DFT results

manganese sulfide (MnS) [P63/mmc]; PBEsol (remark: not the ground state); volume per atom 12.5 Å³/atom [experimental value: MnS (F-43m): volume 21.95 Å³/atom (diffraction)]
ordered Mg0.5Zn0.5O [R-3m], -2.4% uniaxial strain along [1-100]; PBEsol; volume per atom 9.4 Å³/atom